Q: What does PBE give for Ta2Nb3C3Te4 [P3m1]?
A: The heat of formation is -0.49 eV atom⁻¹.

As measured, CuSbS2 (Pnma) has a formation enthalpy of -127 kJ/mol, or -0.329 eV per atom (at 298 K, by electromotive force measurements).
Task: estimate the HSE06 result for chalcostibite copper antimony disulfide [Pnma].
Answer: heat of formation -0.32 eV atom⁻¹

Task: estimate the PBEsol result for cubic FeHfF6.
Answer: heat of formation -3.02 eV atom⁻¹

Task: estimate the r²SCAN+rVV10 result for KRh3Ge2Sb [I4/mmm] (no spin).
Answer: heat of formation -0.41 eV atom⁻¹

Task: estimate the r2SCAN result for GdRu2Si2 [I4/mmm].
Answer: heat of formation -0.94 eV atom⁻¹

Q: What does r2SCAN give for LiCaCo2B2 [Cmmm]?
A: The heat of formation is -0.07 eV atom⁻¹.

Q: What does r2SCAN give for Eu2IrIn [Fm-3m]?
A: The heat of formation is -0.33 eV atom⁻¹.

Task: estimate the r²SCAN+U result for Rb4TiRuO6 [Amm2].
Answer: heat of formation -2.00 eV atom⁻¹

Q: What does r2SCAN give for MnFe2As3 [Cmc21]?
A: The heat of formation is -0.17 eV atom⁻¹.

Task: estimate the r2SCAN result for titanium trihydride (TiH3) [P63/mmc].
Answer: heat of formation -0.33 eV atom⁻¹

Task: estimate the PBEsol result for ZnBe2N2 [P63mc].
Answer: heat of formation -0.71 eV atom⁻¹

Experiment gives CsH (rock-salt, Fm-3m) a formation enthalpy of -54.2 kJ/mol (298 K).
Task: estimate the r²SCAN+rVV10 result for cesium hydride (CsH) [P6/mmm].
Answer: heat of formation -0.13 eV atom⁻¹

Task: estimate the r2SCAN result for Gd2CoAl3 [P63/mmc].
Answer: heat of formation -0.45 eV atom⁻¹

Q: What does r²SCAN+rVV10 give for LiSnTa2S4 [P-3m1]?
A: The heat of formation is -1.17 eV atom⁻¹.

Q: What does r²SCAN+rVV10 give for MnVOF3 [Pc]?
A: The heat of formation is -2.92 eV atom⁻¹.

Task: estimate the r²SCAN+rVV10 result for Mg2Al2Se5 [P21].
Answer: heat of formation -1.21 eV atom⁻¹